Computed values

- Hg2MgSeTe2 (P3m1): DFT (PBEsol) average volume per atom 31.9 Å^3/atom
- CuZrF6 (I4/m): r2SCAN+D3(BJ) average volume per atom 15.5 Å^3/atom
- Rb2LiPF6 (Fm-3m): DFT (PBEsol) average volume per atom 14.1 Å^3/atom
- MgCdO2 (Pmmn): SevenNet-l3i5 (machine-learned potential) average volume per atom 11.7 Å^3/atom
- C13H10N4O5 (C2): MACE-MPA-0+D3(BJ) (machine-learned potential) average volume per atom 10.2 Å^3/atom [experiment: volume = 9.89 Å³/atom (120 K, diffraction)]
- Co3Ga2 (P4/mmm): MACE-MPA-0 (machine-learned potential) average volume per atom 11.8 Å^3/atom
- Ba4SSe3 (R-3m): DFT (PBEsol) average volume per atom 34.2 Å^3/atom
- LuVPO (Pmma): r2SCAN meta-GGA average volume per atom 16.9 Å^3/atom
- Ca2HfTiO6 (I4/m), 3 GPa: r2SCAN meta-GGA average volume per atom 11.8 Å^3/atom
- Nb6Ni3Pt (Amm2), 8 GPa: DFT (PBEsol) average volume per atom 14.5 Å^3/atom
- UPdCu4 (F-43m): vdW-DF-cx average volume per atom 14.0 Å^3/atom
- CrCo4Al3 (P4/mmm): r2SCAN meta-GGA average volume per atom 11.4 Å^3/atom
- LiNbIrAl (P-42m), (100) biaxial strain, ε = +1.6%: DFT (PBEsol) average volume per atom 14.8 Å^3/atom
- Sc3TiO2 (P63/mmc), at 6 GPa: MACE-MPA-0 (machine-learned potential) average volume per atom 13.5 Å^3/atom
- TaMn2P2 (I4/mmm): r2SCAN meta-GGA average volume per atom 12.4 Å^3/atom
- CoAu7 (I4/mmm): PET-OMat-S (machine-learned potential) (remark: not the ground state) average volume per atom 17.2 Å^3/atom